First-principles data

We ran RPBE on XA-type CoFe2Si and found that its net magnetization is 1.25 μ_B/atom. As measured, it has a saturation moment per atom of 1.22 μB (polycrystal, 5 K, SQUID magnetometry at 5 T).
We ran rVV10 on CdI2-type VCl2 (remark: in its own antiferromagnetic order) and found that its net magnetization is 0.00 μ_B/atom.
We ran DFT (PBEsol) on monoclinic NiPS3 (C2/m, No. 12) (remark: in its own antiferromagnetic order) and found that its net magnetization is 0.00 μ_B/atom.
We ran BEEF-vdW on OsO2 (P42/mnm) and found that its net magnetization is 0.00 μ_B/atom.
We ran PBE0 on B20 CoSi and found that its net magnetization is 0.50 μ_B/atom.
We ran r²SCAN+U on orthorhombic perovskite MnNaF3 (remark: in its own antiferromagnetic order) and found that its net magnetization is 0.00 μ_B/atom.
We ran MS2 on L12 Pt3Sc (Pm-3m, No. 221) and found that its net magnetization is 0.00 μ_B/atom.
We ran r²SCAN+rVV10 on rutile FeF2 (P4_2/mnm, No. 136) (remark: in its own antiferromagnetic order) and found that its net magnetization is 0.00 μ_B/atom. Measurements on FeF2 (amorphous) find a saturation moment per atom of 1.3 μB (film, approximate; saturated at high field, below 21 K, magnetization).
We ran MS2 on BaFeSi4O10 (P4/ncc) and found that its net magnetization is 0.25 μ_B/atom.
We ran DFT (PBE) on 2-MnP4 (P-1, No. 2) and found that its net magnetization is 0.00 μ_B/atom.
When L21 GaMnNi2 is calculated with PBE+D3, the net magnetization is 1.01 μ_B/atom. As measured, it has a saturation moment per atom of 1 μB (bulk samples).
We ran revPBE+D3 on CdCl2-type MnCl2 (remark: D3 may have made this false; in its own antiferromagnetic order) and found that its net magnetization is 0.00 μ_B/atom.
When O'3-NiNaO2 is calculated with BEEF-vdW, the net magnetization is 0.25 μ_B/atom.
When C15 Fe2Lu is calculated with BEEF-vdW, the net magnetization is 1.13 μ_B/atom. Experiment gives it a saturation moment per atom of 0.99 μB (C15).
When Heusler FeCo2Ge (Fm-3m, No. 225) is calculated with vdW-DF3-opt2, the net magnetization is 1.37 μ_B/atom. Experiment gives it a saturation moment per atom of 1.427 μB (polycrystal, 1.8 K, VSM).
When spinel CdCr2Se4 (Fd-3m) is calculated with RPBE, the net magnetization is 0.86 μ_B/atom. Experiment gives CdCr2Se4 (Fd-3m) a saturation moment per atom of 0.849 μB (spinel, single crystal, 4.2 K, flux grown).